At the r2SCAN+D3(BJ) level, C5H5Cl3Ti (P21/m) (at 0.5 GPa) shows a V/N of 13.5 Å^3/atom. Measurements on C5H5Cl3Ti (P21/m) at ambient pressure find a volume of 14.71 Å³/atom (296 K, diffraction).

At the MS1 level, Hf3B2 (No. 127) shows a V/N of 14.3 Å^3/atom.

According to GGA-PBEsol, Ta5Ir4Pd (No. 123) has a V/N of 15.7 Å^3/atom.

According to MACE-MPA-0 (machine-learned potential), GeSiO4 (No. 113) (+0.8% equibiaxial strain in (100)) has a V/N of 8.9 Å^3/atom.